compound, space group, system, measured, method, atomic volume [Å3/atom]
beta-SO₃, -, -, volume = 13.78 Å³/atom (diffraction), DFT-r2SCAN, 13.9
Bi2Si6O15, P63/m, -, -, PBE0, 14.3
Pt2Pb, Fd-3m, -, -, DFT-PBE, 19.6
Nb2CSe2, P-3m1, -, -, r2SCAN+rVV10, 17.4
SmTh₂Al₆ intermetallic, P6/mmm, -, -, DFT-r2SCAN, 23.4
PdTlPbBi intermetallic, Cmc2₁, -, -, r2SCAN+rVV10, 25.4
Ni9Sn2Bi2, I4mm, -, -, DFT-r2SCAN, 14.6
zirconium manganese phosphide ZrMnP, Pnma, -, -, DFT-r2SCAN, 14.8
calcium tin selenide Ca₃Sn₄Se₇, I4/mmm, -, -, r2SCAN+rVV10, 26.5
RbKAl2Ge2, P-3m1, -, -, DFT-r2SCAN, 29.9
rubidium barium nickel arsenide RbBaNi₄As₄, P4/mmm, -, -, DFT-PBE, 21.2
La₆O₈(O₂), P1̄, -, -, DFT-r2SCAN, 16.9
vanadium copper antimonide VCu₄Sb, P4/mmm, -, -, DFT-r2SCAN, 13.5
actinium indium oxide AcInO₃, Pnma, -, -, DFT-r2SCAN, 14.7
BaMg₂Bi₂ intermetallic, P3̄m1, -, volume = 33.63 Å³/atom (diffraction), r2SCAN+rVV10, 33.8
calcium zirconium niobium antimonide Ca₂ZrNbSb₂, P4̄m2, -, -, DFT-r2SCAN, 25.7
potassium magnesium cadmium oxide K₄MgCdO₄, I222, -, -, DFT-r2SCAN, 18.1
TlBi(AsO₄)₂, C2, -, -, r2SCAN+rVV10, 13.5
LaIn₃ intermetallic, Pm3̄m, -, -, DFT-r2SCAN, 27.1
dysprosium copper germanide Dy₃Cu₄Ge₄, Immm, -, volume = 17.48 Å³/atom (diffraction), DFT-r2SCAN, 17.3
protactinium arsenide Pa₃As, Pm3̄m, -, -, DFT-PBE, 22.2
Au3VTe4, P-43m, -, -, r2SCAN+rVV10, 29.5
CaLaNi₄ intermetallic, F4̄3m, -, -, r2SCAN+rVV10, 15.4
Sc₂Hf intermetallic, C2/m, -, -, DFT-r2SCAN, 23.8
kotulskite (PdTe), P63/mmc, -, volume = 21.17 Å³/atom (diffraction), DFT-r2SCAN, 21.7
zinc nickel fluoride ZnNiF₆, P4₂nm, -, -, r2SCAN+rVV10, 11.2
CoSn17Se35F, Cm, -, -, DFT (LDA), 24.0
CaPd5, Cmmm, -, CaPd5 (P6/mmm): volume = 16.15 Å³/atom (diffraction), DFT-r2SCAN, 16.3
thorium platinum boride ThPt₃B₂, P6/mmm, -, -, r2SCAN+rVV10, 14.6
NaCl-type ScO, -, no spin, -, DFT-r2SCAN, 11.0
MoSb2, C2/m, -, -, DFT-r2SCAN, 21.5
lanthanum iron silicide LaFeSi, P4/nmm, -, -, DFT-r2SCAN, 20.7